double perovskite Sr2CaWO6 (P21/c): theory against experiment

Highest zone-center phonon (calculated without LO-TO splitting). Calculations give 832 cm⁻¹ with HSE06 hybrid DFT and 816 cm⁻¹ with r2SCAN meta-GGA. In the lab it is 818 cm⁻¹ (powder, Raman).

Band gap. Calculations give 4.39 eV with r²SCAN with its own U and V, on the r²SCAN structure, 3.16 eV with DFT-LDA, 3.15 eV with DFT (PBE), 3.12 eV with DFT (PBEsol), 5.96 eV with DD-RSH-CAM with spin-orbit coupling, on the r²SCAN structure, 4.41 eV with r²SCANh, on the r²SCAN structure, 4.67 eV with HSE06 hybrid DFT, 2.81 eV with r²SCAN's gap plus its shift to 300 K, by r²SCAN's harmonic phonons, and in part a learned potential's expansion of a structure that it relaxed and DFT didn't, on the r²SCAN structure, 3.59 eV with r2SCAN meta-GGA, 5.46 eV with PBE0, 4.98 eV with B3LYP, on the r²SCAN structure, 4.61 eV with HSE06 with spin-orbit coupling, on the r²SCAN structure, 4.39 eV with mBJ, on the r²SCAN structure and 7.79 eV with CAM-B3LYP, on the r²SCAN structure. Measurements give 3.51 eV (double perovskite, powder, optical gap quoted from earlier work) and 3.6 eV (optical gap, at room temperature, from the onset of optical absorption).

Volume. Calculations give 13.44 Å³/atom with HSE06+D3, 13.87 Å³/atom with r²SCAN+U, 13.22 Å³/atom with DFT-LDA, 14.39 Å³/atom with MACE-MPA-0 (machine-learned potential), 13.93 Å³/atom with revPBE+D3, 13.89 Å³/atom with rev-vdW-DF2, 13.84 Å³/atom with HSE06 hybrid DFT, 13.86 Å³/atom with r2SCAN meta-GGA, 14.21 Å³/atom with rVV10, 14.22 Å³/atom with PBE+U, 14.19 Å³/atom with DFT (PBE), 13.67 Å³/atom with DFT (PBEsol), 13.83 Å³/atom with PBE0 and 13.78 Å³/atom with r²SCANh. In the lab it is 13.84 Å³/atom (293 K, diffraction).